Computed values

When Zn5Ag5Sr2 in P6mm (+1.5% biaxial strain parallel to (0001)) is calculated with GGA-PBE (remark: doubtful), the D(E) averaged from about 0.4 eV below to about 0.4 eV above EF is 0.468 states/eV per atom and the energy relative to the unstrained structure is 2.691 meV/atom.

We ran rev-vdW-DF2 on Ge2SbGaTe5 in P3m1 (uniaxially strained by +1.2% along [0001]) and found that its calculated VBM–CBM gap is 0.0 eV.

When TiO2 in Fm-3m (on the lattice of ZrO2) is calculated with GGA-PBEsol, the lowest optical-branch frequency at the BZ center (negative for an imaginary mode) is -245.4 1/cm.

We ran r2SCAN+rVV10 on TaSiC2 in P3m1 and found that its D(E) averaged from about 0.4 eV below to about 0.4 eV above EF is 0.261 states/eV per atom.

When TiHfPb2O6 in I4mm (ε_biax = +2% in the (100) plane, all other strains zero) is calculated with r²SCAN, the calculated minimum vertical band gap is 3.004 eV.

We ran PBE+D4 on an ultrathin sheet of LiBr (+0.8% in-plane biaxial strain) and found that its calculated minimum vertical band gap is 5.455 eV.

When Fe2Ba3O6 in I4/mmm is calculated with LDA (remark: doubtful), the D(E) averaged from about 0.4 eV below to about 0.4 eV above EF is 0.458 states/eV per atom.

In the lab, BiTe (P-3m1) shows a volume of 33.94 Å³/atom (diffraction). When tsumoite (BiTe) is calculated with PET-OMat-S+D3(BJ) (machine-learned potential), the volume is 34 A^3/atom.